First-principles data

Within r2SCAN+rVV10, KNiBrCl2 (P4/mmm) is found to have a mean atomic volume of 23.1 Å³/atom.
Within r2SCAN+rVV10, Au2CaNaSb2 (#156) is found to have a mean atomic volume of 23.3 Å³/atom.
TiRe2Os (F-43m) (no spin) was studied in r2SCAN, where its mean atomic volume equals 14.7 Å³/atom.
Within PBE, Au2YNa (#63) is found to have a mean atomic volume of 23.0 Å³/atom.
strontium yttrium tantalate (#12) (spin-restricted) was studied in r2SCAN, where its mean atomic volume equals 14.1 Å³/atom. In experiments on Sr2YTaO6 (P21/c), the volume is 14.04 Å³/atom (293 K, diffraction).
Within r2SCAN+rVV10, Sc2AgRbSe4 (#63) is found to have a mean atomic volume of 24.7 Å³/atom.
Within r2SCAN, CoScSi2 (#62) is found to have a mean atomic volume of 13.8 Å³/atom.
Within vdW-DF3-opt2, TiHg2I6 (#2) is found to have a mean atomic volume of 35.3 Å³/atom.